Computed values

| compound | space group | case | lab value | functional | remark | result |
|---|---|---|---|---|---|---|
| xenotime-type lutetium phosphate | - | uniaxial strain ε = -1.5% along [001] | - | DFT (PBEsol) | - | energy relative to the unstrained cell 2.642 meV/atom; uniaxial stress, positive in tension -4.998 GPa |
| In3AlSbP3 | Pmm2 | - | - | PET-OMAD-S (machine-learned potential) | - | volume 26.1 Å³ per atom |
| CdHg6Se7 | R3m | - | - | Stillinger-Weber (force field) | without LO-TO splitting | highest zone-center phonon 248 cm⁻¹ |
| chalcostibite CuSbS2 | Pnma | +0.5% uniaxial strain along [001] | unstrained CuSbS2 (Pnma): thermal conductivity 1.5 W/(m K) (300 K) | PET-OMat-S (machine-learned potential) | - | mean lattice thermal conductivity at 300 K 2.408 W/(m K); mean lattice thermal conductivity at 300 K with a single isotope of each element 2.414 W/(m K) |
| PtPd3 | Cmmm | - | - | DFT (PBEsol) | - | bulk modulus 228 GPa |
| ZrIrCu | Cmcm | at a pressure of 5 GPa | - | r2SCAN meta-GGA | without LO-TO splitting | highest zone-center phonon 240 cm⁻¹ |
| Na₃Ba₂CaP₂Sb | Amm2 | - | - | TASK | - | electron effective mass 0.45 electron masses |
| Y₂SbSe | P4/mmm | - | - | r2SCAN meta-GGA | - | lowest optical phonon at the zone centre (negative if imaginary) 69.27 cm⁻¹ |